DFT results

Task: estimate the DFT-r2SCAN result for calcium metagermanate (CaGeO3) in #167.
Answer: theoretical band gap 3.50 eV

Q: What does HSE06@PBE give for 2H-zinc selenide (at 1 GPa)?
A: The theoretical band gap is 2.50 eV.
In the lab, ZnSe (wurtzite, P63mc) at ambient pressure shows a band gap of 2.83 eV.

Q: What does DFT (LDA) give for NbFeSb in F-43m (at 6 GPa)?
A: The theoretical band gap is 0.52 eV.
Experimentally, NbFeSb (F-43m) at ambient pressure has a band gap of 0.41 eV (room-temperature FTIR reflectance).

Q: What does HSE06@PBE give for wurtzite gallium arsenide in #186?
A: The theoretical band gap is 1.24 eV.
When GaAs (zincblende, F-43m) is measured, the band gap is 1.42 eV (300 K, spectroscopic ellipsometry).

Task: estimate the DFT-PBEsol result for ε-dititanium nitride (+2.4% biaxial strain in the (001) plane).
Answer: theoretical band gap 0.00 eV

Task: estimate the DFT-PBEsol result for sodium indate (NaInO2) in #166.
Answer: theoretical band gap 1.99 eV
Measurements on it find a band gap of 3.9 eV (powder).

Task: estimate the DFT-r2SCAN result for Hf2Al in I4/mcm (on the lattice of Hf2Ni).
Answer: theoretical band gap 0.00 eV

Task: estimate the rSCAN result for cubic potassium tantalate (-3.6% biaxial strain in the (001) plane).
Answer: theoretical band gap 2.33 eV
Experiment gives unstrained KTaO3 (Pm-3m) a band gap of 3.5 eV (powder, diffuse reflectance).

Q: What does DFT-PBEsol give for CaSn2Sb2 in P-3m1?
A: The theoretical band gap is 0.00 eV.

Q: What does GW (G₀W₀@PBEsol) give for rock salt strontium selenide in #225 (+6.75% shear strain between [001] and [110])?
A: The theoretical band gap is 3.25 eV.
In experiments on unstrained SrSe (NaCl type, Fm-3m), the optical gap is 3.73 eV (300 K, absorption edge).

Task: estimate the GW (G₀W₀@PBE) result for cubic aluminum phosphide (at 3 GPa).
Answer: theoretical band gap 2.25 eV
When AlP (zincblende, F-43m) at ambient pressure is measured, the band gap is 2.4 eV (indirect).

Q: What does HSE06@PBE give for AlH3 in R-3c (-0.75% biaxial strain in the (0001) plane)?
A: The theoretical band gap is 3.63 eV.
Experiment gives unstrained AlH3 (R-3c) an optical gap of 3.72 eV (powder, UV-vis diffuse reflectance absorption edge).

Q: What does AM05 give for cubic boron antimonide?
A: The theoretical band gap is 0.70 eV.

Task: estimate the HSE03 result for half-Heusler PdTiGe.
Answer: theoretical band gap 0.85 eV

Task: estimate the r2SCAN+D3(BJ) result for InCuAg2 in #187.
Answer: theoretical band gap 0.00 eV

Q: What does DFT-PBEsol give for Sc3AlN4 in P-6m2?
A: The theoretical band gap is 0.89 eV.